Ruddlesden-Popper Ba2ZrO4 (space group I4/mmm), S substituting for O (next to 2 Zr), 1 in 20 | HSE | calculated widest gap near the Fermi level: 4.199 eV | calculated gap between filled and empty levels: 4.199 eV
beta-aluminum titanate, substitutional Hf impurity at the Ti site (Hf_Ti), 1 in every 6 substituted | HSE | calculated widest gap near the Fermi level: 4.896 eV | calculated gap between filled and empty levels: 4.896 eV
ordered Sc0.25In0.25Ga0.5N (space group R-3m), neutral Sc monovacancy (V_Sc), 32-atom supercell | r2SCAN-L | calculated widest gap near the Fermi level: 1.346 eV | calculated gap between filled and empty levels: 0.000 eV
Ga3In3S2Te4 (space group Cm), substitutional Zn impurity at the Ga site (Zn_Ga) (site 2 of 3), 1 in every 9 substituted | OFR2 | calculated widest gap near the Fermi level: 0.886 eV | calculated gap between filled and empty levels: 0.000 eV
N4Ta2Zn (space group Fd-3m) | HSE | calculated widest gap near the Fermi level: 1.058 eV | calculated gap between filled and empty levels: 1.058 eV
ordered PbS0.75Te0.25 (space group Cm), neutral S monovacancy (V_S) (6-fold site), 32-atom supercell | CAM-B3LYP+SOC (remark: doubtful: the k-points may have missed a band edge, or a crossing of bands) | calculated widest gap near the Fermi level: 1.633 eV | calculated gap between filled and empty levels: 1.633 eV
RbGeSbBr6 (space group P312), neutral Br vacancy, 27-atom cell | DD-RSH-CAM (remark: doubtful) | calculated widest gap near the Fermi level: 2.328 eV
In3PAs2 (space group P3m1), neutral As vacancy (site 1 of 4), 48-atom cell | HSE | calculated widest gap near the Fermi level: 0.236 eV | calculated gap between filled and empty levels: 0.000 eV [experimental value: undoped In3PAs2 (alloy, F-43m): band gap 0.7 eV (0 K, transmission edge and photoluminescence)]
ordered Y3Sc0.5Ga0.5N4 (space group P2/m) | DD-RSH-CAM | calculated widest gap near the Fermi level: 1.387 eV | calculated gap between filled and empty levels: 1.387 eV
K2PbZrTe4 (space group P2/m), Lu substituting for Zr, 1 in 4 | AM05 | calculated widest gap near the Fermi level: 0.511 eV | calculated gap between filled and empty levels: 0.000 eV
ordered Sc0.875Ga0.125N (space group C2/m), neutral Sc monovacancy (V_Sc) (site 2 of 4), 32-atom supercell | HISS (remark: doubtful: the moment doesn't fit the electron count, so bands are partly filled on this k-mesh) | calculated widest gap near the Fermi level: 1.099 eV | calculated gap between filled and empty levels: 0.000 eV | net spin moment of the cell: 2.25 μB | largest spin moment on one atom: 0.625 μB
In3GaAl4As8 (space group Pm), B substituting for Al (site 2 of 4), 25% B | DD-r2SCANH | calculated widest gap near the Fermi level: 1.222 eV | calculated gap between filled and empty levels: 1.222 eV
ordered Mg0.25Cd0.25Zn0.5O (space group P-42m) | HSE | calculated widest gap near the Fermi level: 2.414 eV | calculated gap between filled and empty levels: 2.414 eV
ordered In0.6Al0.4P0.8Sb0.2 (space group Cm) | GGA-PBEsol | calculated widest gap near the Fermi level: 0.349 eV | calculated gap between filled and empty levels: 0.349 eV
scheelite zirconium germanate, substitutional Te impurity at the Ge site (Te_Ge), 1 in every 4 substituted | GW (G₀W₀@r2SCAN) | calculated widest gap near the Fermi level: 3.814 eV | calculated gap between filled and empty levels: 3.814 eV
HgIn4P4S (space group R3m), As substituting for S, 1 in 4 | BEEF-vdW (remark: doubtful: the moment doesn't fit the electron count, so bands are partly filled on this k-mesh) | calculated widest gap near the Fermi level: 0.281 eV | calculated gap between filled and empty levels: 0.000 eV
BrClHNa (space group Cm), substitutional S impurity at the Br site (S_Br), 1 in every 9 substituted | vdW-DF-cx | calculated widest gap near the Fermi level: 3.977 eV | calculated gap between filled and empty levels: 0.689 eV
HfO4Sn (space group Pmmm), substitutional Bi impurity at the Hf site (Bi_Hf) (site 2 of 2), 1 in every 4 substituted | HSE (remark: doubtful: the run may have ended in a false, metastable or unconverged electronic or spin state) | calculated widest gap near the Fermi level: 1.487 eV | net spin moment of the cell: 0.000 μB | largest spin moment on one atom: 0.000 μB
Ba2CrNbO6 (space group Fm-3m), neutral Ba monovacancy (V_Ba), 40-atom supercell | HSE (remark: not the ground state) | calculated widest gap near the Fermi level: 1.975 eV | calculated gap between filled and empty levels: 0.000 eV | net spin moment of the cell: 10 μB | largest spin moment on one atom: 2.524 μB
ordered InSe0.5S0.5 (space group P3m1), neutral Se interstitial (Se_i), 36-atom supercell | GW (G₀W₀@r2SCAN) | calculated widest gap near the Fermi level: 1.380 eV | calculated gap between filled and empty levels: 1.380 eV
rhombohedral cadmium metastannate | GGA-PBEsol | calculated widest gap near the Fermi level: 1.039 eV | calculated gap between filled and empty levels: 1.039 eV [experimental value: band gap 3.07 eV (ilmenite)]
ordered ZrSnS0.5Se3.5 (space group P3m1) | HSE06+D3(BJ) | calculated widest gap near the Fermi level: 1.063 eV | calculated gap between filled and empty levels: 1.063 eV
tetragonal strontium hafnate, substitutional Sc impurity at the Sr site (Sc_Sr), 1 in every 6 substituted | r²SCAN (remark: doubtful: the cell's symmetry or starting geometry may have kept it from a lower structure) | calculated widest gap near the Fermi level: 4.211 eV | calculated gap between filled and empty levels: 0.355 eV [experimental value: undoped SrHfO3 (cubic perovskite, Pm-3m): band gap 6.1 eV]
CuInO6Si2 (space group R3), substitutional Ag impurity at the Cu site (Ag_Cu), 1 in every 4 substituted | TASK | calculated widest gap near the Fermi level: 1.396 eV | calculated gap between filled and empty levels: 0.910 eV
CaTiGeO5 (space group C2/c), S substituting for O (next to 1 Ge), 1 in 20 | HSE | calculated widest gap near the Fermi level: 4.218 eV | calculated gap between filled and empty levels: 4.218 eV
ordered BeZn2Se0.5Te2.5 (space group Cm) | rev-vdW-DF2 | calculated widest gap near the Fermi level: 1.383 eV | calculated gap between filled and empty levels: 1.383 eV
N2OZr2 (space group I4/mmm) | r²SCAN | calculated widest gap near the Fermi level: 2.046 eV | calculated gap between filled and empty levels: 2.046 eV
Y2In3Al3N8 (space group P-4), neutral In vacancy (site 1 of 2), 32-atom cell | DD-r2SCANH | calculated widest gap near the Fermi level: 2.000 eV | calculated gap between filled and empty levels: 2.000 eV | net spin moment of the cell: 1 μB | largest spin moment on one atom: 0.364 μB
BrHIY (space group P-6m2), neutral Y monovacancy (V_Y) (site 1 of 2), 32-atom supercell | r2SCAN+D3(BJ) | calculated widest gap near the Fermi level: 3.209 eV | calculated gap between filled and empty levels: 0.000 eV
AlCrF6 (space group P-31c), neutral F monovacancy (V_F), 48-atom supercell | HSE (remark: doubtful) | calculated widest gap near the Fermi level: 2.347 eV
Ca2AsI (space group R-3m), neutral F interstitial, 28-atom cell | TASK | calculated widest gap near the Fermi level: 2.668 eV | calculated gap between filled and empty levels: 0.000 eV
SrPtH4 (space group Immm), Ag substituting for Pt, 1 in 6 | HSE | calculated widest gap near the Fermi level: 2.382 eV | calculated gap between filled and empty levels: 0.000 eV